ilmenite-type cadmium metagermanate | r2SCAN+U | mean atomic volume: 11 A^3/atom [measured: CdGeO3 (C2/c): volume = 12.98 Å³/atom (diffraction)]
Bi2InSe4 (space group R-3m) | r2SCAN+rVV10 | mean atomic volume: 28 A^3/atom
Ta2B (space group I4/m) | r2SCAN | mean atomic volume: 14 A^3/atom [measured: Ta2B (I4/mcm): volume = 13.56 Å³/atom (diffraction)]
Li2CaSiSe4 (space group I-42m) | r2SCAN+rVV10 | mean atomic volume: 22 A^3/atom